Computed values

r²SCAN run on ordered Mg0.5Hg0.5Se in No. 115 finished: V/N = 27.8 Å³/atom
PET-OMat-S (machine-learned potential) run on BiCuO4 in No. 65, (001) in-plane biaxial strain of -0.5% finished: V/N = 12.2 Å³/atom
GGA-PBEsol run on RbTlSe in R3m finished: V/N = 36.2 Å³/atom
MACE-MPA-0 (machine-learned potential) run on CaCu4P2 in R-3m finished: V/N = 14.9 Å³/atom
MACE-MPA-0 (machine-learned potential) run on antiperovskite Co3InN finished: V/N = 11.3 Å³/atom
r²SCAN run on GaN4 in P-1 (remark: doubtful: two programs disagree under PBEsol) finished: V/N = 12.6 Å³/atom
MACE-MPA-0 (machine-learned potential) run on Hf3Co6AlIn2 in No. 71 finished: V/N = 14.6 Å³/atom
GFN1-xTB (tight binding) run on InAl3PAs3 in No. 25, 4 GPa finished: V/N = 21.5 Å³/atom
GGA-PBEsol run on ZnGa2GeN4 in No. 6 finished: V/N = 11.4 Å³/atom
TM run on rock-salt GaP finished: V/N = 16.1 Å³/atom; vs experimental value: GaP (F-43m): volume = 20.24 Å³/atom (diffraction)
r²SCAN+rVV10 run on Sc2YAl3N6 in No. 156 finished: V/N = 10.3 Å³/atom
GGA-PBEsol run on Ca2AuP in No. 160 finished: V/N = 25.9 Å³/atom
GGA-PBEsol run on NaSr2InI2Br4 in No. 1, 0.5 GPa finished: V/N = 37.0 Å³/atom
SCAN run on wurtsalt ZnZrN2 in No. 156, (0001) in-plane biaxial strain of +1.5% finished: V/N = 12.5 Å³/atom
SOGGA run on VCo3Ga2 in No. 123 finished: V/N = 11.3 Å³/atom
HSE run on MoPd3 in No. 139 finished: V/N = 14.6 Å³/atom
GGA-PBEsol run on BeZn3S2Se2 in No. 38 finished: V/N = 19.4 Å³/atom
MACE-MPA-0 (machine-learned potential) run on Ba2FeInO6 in No. 225 (remark: not the ground state) finished: V/N = 14.1 Å³/atom
HSE run on Ca2AlTaO6 in R-3 finished: V/N = 11.1 Å³/atom
GGA-PBEsol run on Mg2Pd3Sb in No. 164, (0001) in-plane biaxial strain of -1.2% finished: V/N = 16.1 Å³/atom
SevenNet-l3i5 (machine-learned potential) run on Ti3RhNi2 in No. 123 finished: V/N = 14.2 Å³/atom
HSE12s run on NiAs-type AlP, 4 GPa finished: V/N = 15.3 Å³/atom
GGA-PBEsol run on Hf4In2CO in No. 164 finished: V/N = 16.8 Å³/atom
SCAN+rVV10 run on ordered In0.25Al0.75P in No. 115, 0.5 GPa finished: V/N = 21.4 Å³/atom
r²SCAN run on Ga3BN4 in No. 215 finished: V/N = 9.8 Å³/atom
LDA run on ScAsO4 in No. 14 finished: V/N = 10.2 Å³/atom
r²SCAN+D4 run on SiP in C2/m, +1.5% uniaxial strain along [010] finished: V/N = 20.8 Å³/atom; vs experimental value: unstrained SiP (Cmc21): volume = 20.64 Å³/atom (293 K, diffraction)
OFR2 run on Ag2RuBr6 in No. 225 (remark: not the ground state) finished: V/N = 25.9 Å³/atom
MACE-MPA-0+D3(BJ) (machine-learned potential) run on CsLiSnBr5Cl in No. 1 finished: V/N = 36.3 Å³/atom
r²SCAN run on In8PAs5Sb2 in R3m finished: V/N = 29.8 Å³/atom
r²SCAN run on ordered GaAs0.8P0.2 in No. 44 finished: V/N = 22.2 Å³/atom
r²SCAN run on FrKI2 in R-3m, +3% biaxial strain in the (0001) plane finished: V/N = 54.2 Å³/atom